Simulation summary

Crystal	Space group	experimental value	Theory	Remark	Result
HgCd3SeTe3	R3m	-	Stillinger-Weber (force field)	-	elastic stiffness constant C44 18.25 GPa
GaLiNaH2	I4mm	-	PET-OMat-S (machine-learned potential)	-	elastic stiffness constant C44 19.38 GPa
Pt4SeS7	P3m1	-	PBE+D3(BJ)	doubtful: it relaxed to a cell whose proportions differ from the given one's by over 8%	elastic stiffness constant C44 46.85 GPa; Poisson's ratio from the Hill-averaged bulk and shear moduli 0.196
Ge5Si7	P3m1	-	MACE-MPA-0 (machine-learned potential)	-	elastic stiffness constant C44 43.07 GPa; Poisson's ratio from the Hill-averaged bulk and shear moduli 0.248; theoretical Vickers hardness (Hv, empirical model) 7.445 GPa
Li4NI	R-3m	-	PET-OMat-S (machine-learned potential)	-	elastic stiffness constant C44 46.52 GPa
NiCoTiSi6	P3m1	-	MACE-MPA-0 (machine-learned potential)	-	elastic stiffness constant C44 76.02 GPa; Poisson's ratio from the Hill-averaged bulk and shear moduli 0.302
Al5Ni3	P4/mmm	-	MACE-MPA-0 (machine-learned potential)	-	elastic stiffness constant C44 57.38 GPa; Poisson's ratio from the Hill-averaged bulk and shear moduli 0.344
AgCo	P-6m2	-	PET-OMat-S (machine-learned potential)	-	elastic stiffness constant C44 31.98 GPa
AlGaNP	P3m1	-	PET-OMAD-S+D3(BJ) (machine-learned potential)	-	elastic stiffness constant C44 44.34 GPa; Poisson's ratio from the Hill-averaged bulk and shear moduli 0.311; theoretical Vickers hardness (Hv, empirical model) 7.856 GPa; longitudinal wave velocity of the polycrystalline aggregate 6.872 km/s; polycrystalline transverse sound velocity 3.599 km/s; θD^el 489.9 K
Co6WTa	P-6m2	-	SevenNet-l3i5 (machine-learned potential)	-	elastic stiffness constant C44 60.55 GPa
Zn4MgCdO6	R3	-	MACE-MPA-0 (machine-learned potential)	-	elastic stiffness constant C44 30.35 GPa; Γ-point frequency of the computational cell's topmost phonon branch 524.1 cm^-1; ΔH_mix relative to CdZn5O6 (R3) and CdMg5O6 (R3) -1.654 meV per atom
HfSiC2	R3m	-	SevenNet-l3i5 (machine-learned potential)	doubtful: the cell is unstable against strain in DFT	elastic stiffness constant C44 35.90 GPa; Poisson's ratio from the Hill-averaged bulk and shear moduli 0.339; longitudinal wave velocity of the polycrystalline aggregate 5.909 km/s; polycrystalline transverse sound velocity 2.915 km/s; θD^el 408.4 K
Zr2ScCN2	P3m1	-	PET-MAD-S 1.6 (machine-learned potential)	-	elastic stiffness constant C44 150.9 GPa; Poisson's ratio from the Hill-averaged bulk and shear moduli 0.201
CdMn2Si	P4/mmm	-	PET-OMat-S (machine-learned potential)	-	elastic stiffness constant C44 65.43 GPa; Poisson's ratio from the Hill-averaged bulk and shear moduli 0.386; longitudinal wave velocity of the polycrystalline aggregate 4.532 km/s; polycrystalline transverse sound velocity 1.951 km/s; θD^el 272.1 K
WTiCN	P3m1	-	MACE-MPA-0 (machine-learned potential)	-	elastic stiffness constant C44 23.37 GPa; Poisson's ratio from the Hill-averaged bulk and shear moduli 0.382
Ga6In2Te3Se5	P3m1	-	PET-OMat-S+D3(BJ) (machine-learned potential)	-	elastic stiffness constant C44 9.08 GPa; Poisson's ratio from the Hill-averaged bulk and shear moduli 0.255
TiZr3HfN5	R3m	-	PET-MAD-S 1.6 (machine-learned potential)	-	elastic stiffness constant C44 173.1 GPa; Poisson's ratio from the Hill-averaged bulk and shear moduli 0.238
Ni	Fm-3m	C44 125 GPa (cubic, single crystal, 298 K), ordered moment 0.62 μB (for Ni, neutron scattering), Poisson's ratio 0.312 (polycrystal, 293 K, soft), longitudinal speed of sound 6030 m/s, transverse speed of sound 3 km/s (polycrystal, 295 K), Debye temperature 375 K (coarse-grained)	DFT-PBE	-	elastic stiffness constant C44 127.4 GPa; largest local magnetic moment (spin contribution) 0.648 μ_B; Poisson's ratio from the Hill-averaged bulk and shear moduli 0.293; longitudinal wave velocity of the polycrystalline aggregate 5.991 km/s; polycrystalline transverse sound velocity 3.239 km/s; θD^el 485.7 K
TaNbC2	P4/mmm	-	MACE-MPA-0 (machine-learned potential)	-	elastic stiffness constant C44 165.3 GPa
Ga4InAsP4	I-4	-	GFN1-xTB (tight binding)	-	elastic stiffness constant C44 45.91 GPa; Γ-point frequency of the computational cell's topmost phonon branch 346.9 cm^-1; ΔH_mix relative to InGa4As5 (I-4) and InGa4P5 (I-4) -14.05 meV per atom; Poisson's ratio from the Hill-averaged bulk and shear moduli 0.282; theoretical Vickers hardness (Hv, empirical model) 5.380 GPa; longitudinal wave velocity of the polycrystalline aggregate 5.255 km/s
Nb2Ti3N5	I4/mmm	-	PET-OMAD-S (machine-learned potential)	-	elastic stiffness constant C44 111.2 GPa
Mo3CrC2N2	P-6m2	-	SevenNet-l3i5 (machine-learned potential)	-	elastic stiffness constant C44 55.08 GPa; Poisson's ratio from the Hill-averaged bulk and shear moduli 0.374; longitudinal wave velocity of the polycrystalline aggregate 7.701 km/s; polycrystalline transverse sound velocity 3.456 km/s; θD^el 540.6 K
Sn7Ge3Si2	P3m1	-	GFN1-xTB (tight binding)	-	elastic stiffness constant C44 18.65 GPa; Poisson's ratio from the Hill-averaged bulk and shear moduli 0.330; theoretical Vickers hardness (Hv, empirical model) 3.320 GPa
MnVN2	R-3m	-	SevenNet-l3i5 (machine-learned potential)	-	elastic stiffness constant C44 105.1 GPa; Poisson's ratio from the Hill-averaged bulk and shear moduli 0.363; longitudinal wave velocity of the polycrystalline aggregate 8.143 km/s; polycrystalline transverse sound velocity 3.778 km/s; θD^el 614.7 K